Crystal, Space group, Case, Functional, Remark, Volume per atom [Å³ per atom], expt.
ordered Ga0.5Al0.5BP2, Amm2, -, PBEsol, -, 15.6, -
Sr2ZrPdO6, Fm-3m, -, r2SCAN, -, 13.0, -
Cu2NiSi, I-4m2, -, PET-OMat-S (machine-learned potential), -, 11.5, -
A15 Fe, -, -, MEAM (force field), -, 12.0, "Fe (Im-3m): volume 11.76 Å³/atom (298 K, diffraction)"
TaCu3S3Se, R3m, -, r2SCAN, -, 21.2, -
LiAs3O8, C2/m, -, r2SCAN, doubtful: two programs disagree under PBEsol, 11.8, -
Al5AsSb4, R3m, -, PET-OMat-S (machine-learned potential), -, 28.9, -
ordered LaNiGe0.5Si0.5, P-6m2, -, PBEsol, -, 20.2, -
SnMn2, I4/mmm, -, PET-OMat-S (machine-learned potential), -, 16.4, SnMn2 (P63/mmc): volume 15.23 Å³/atom (diffraction)
Pt5Rh, C2/m, -, HSE06, -, 14.9, -
LiScSTe, Cc, -, vdW-DF3-opt1, -, 27.0, -
Pb3ZrO8, C222, -, HSE06, -, 15.3, -
CuBa2LiO4, P4/mmm, -, r2SCAN, -, 15.2, -
CoRhTa2, P4/mmm, -, HSE06, -, 14.6, -
LaBaTe2, R-3m, -, vdW-DF-cx, -, 36.9, -
Heusler InPd2Sc, Fm-3m, -, PBEsol, -, 17.0, -
ordered Ba0.5Sr0.5Al2O4, P1, -, MS0, -, 14.5, -
CoY2Ge3, Cm, -, HSE06, -, 18.9, -
Tl4CdP4S, R3m, -, optB86b-vdW, -, 27.5, -
TaTiK2O6, Fm-3m, -, HSE06, -, 12.3, -
SrSn2Te3, P-3m1, -, PBEsol, -, 33.1, -
Fe2SrC2, I4/mmm, -, PBEsol, -, 12.4, -
wurtzite BeO, P63mc, +2% biaxial strain in the (10-10) plane, r2SCAN+D3(BJ), -, 7.0, unstrained BeO (P63mc): volume 6.90 Å³/atom (diffraction)
Ga2InN2As, P3m1, at 10 GPa, OFR2, -, 15.0, -
MgSe, P42/mnm, -, mBEEF, -, 27.3, -
AuAgNb, P63/mmc, -, r2SCAN-L, -, 17.4, -
Cu3Sc, P63/mmc, -, MACE-MPA-0 (machine-learned potential), -, 14.5, -
Au2SiSe3, Cmc21, -, PET-OMAD-S (machine-learned potential), -, 24.7, -
LaAg2GeSi, I4mm, -, PBEsol, -, 19.6, -
ordered Ga0.75Al0.25P0.75As0.25, Cm, -, LDA, -, 20.4, -
Ag6TeS6, R-3m, -, SevenNet-0 (machine-learned potential), -, 22.0, -
ZnPb2Se3, P-3m1, -, HISS+SOC, -, 25.3, -